DFT results

Q: What does r2SCAN+D3(BJ)-ATM give for ordered Zr1.5Ti1.5Te2 (Amm2, #38)?
A: The formation enthalpy is -0.72 eV per atom.

Task: estimate the PBEsol result for CsLaO2 (R-3m).
Answer: formation enthalpy -2.67 eV per atom

Task: estimate the r²SCAN result for Ta2Mo3C2N3 (P3m1, #156).
Answer: formation enthalpy -0.65 eV per atom

Task: estimate the MACE-MPA-0+D3(BJ) (machine-learned potential) result for HfTiN2Br2 (P2/m, #10).
Answer: formation enthalpy -1.76 eV per atom

In the lab, Au4Sc (I4/m) shows a formation enthalpy of -286.5 kJ/mol (high-temperature direct synthesis calorimetry).
Task: estimate the WC result for Au4Sc (I4/m, #87) (remark: doubtful: it includes the strain energy of another functional's geometry).
Answer: formation enthalpy -0.60 eV per atom

Q: What does LDA give for BeZnSi2As4 (I-42m, #121) (remark: doubtful: it includes the strain energy of another functional's geometry)?
A: The formation enthalpy is -0.17 eV per atom.

Q: What does r²SCAN give for Mg2IrCuN2 (Pmmm)?
A: The formation enthalpy is -0.20 eV per atom.

Q: What does HSE06 give for Mn3PtAs (P-4m2)?
A: The formation enthalpy is -0.18 eV per atom.